Computed values

Formula & Symmetry & Functional & Result & measured \\
\hline
BaTi$_2$As$_2$O & P4/mmm, no. 123 & r2SCAN meta-GGA & enthalpy of formation -1.8 eV atom⁻¹ & - \\
NiS & P4$_2$/mmc, no. 131 & r2SCAN meta-GGA & average volume per atom 16 Å^3/atom & NiS (R3m): volume 13.96 Å³/atom (diffraction) \\
Y$_3$Co$_4$ & Amm2, no. 38 & DFT (PBE) & average volume per atom 19 Å^3/atom & - \\
SrBiO$_2$Br & Cmmm, no. 65 & r2SCAN+rVV10 & average volume per atom 21 Å^3/atom & SrBiO2Br (Cmcm): volume 20.88 Å³/atom (diffraction) \\
AgTcF$_7$ & P$\bar{1}$, no. 2 & r2SCAN+rVV10 & average volume per atom 14 Å^3/atom & - \\
α-MgH$_2$ & P4$_2$/mnm, no. 136 & r2SCAN meta-GGA & total magnetic moment per atom 0.0 μB per atom & - \\
LaTeF & P4/nmm, no. 129 & r2SCAN+rVV10 & total magnetic moment per atom 0.0 μB per atom & - \\
CsBaCl$_3$ & Pnma, no. 62 & r2SCAN+rVV10 & enthalpy of formation -2.7 eV atom⁻¹ & - \\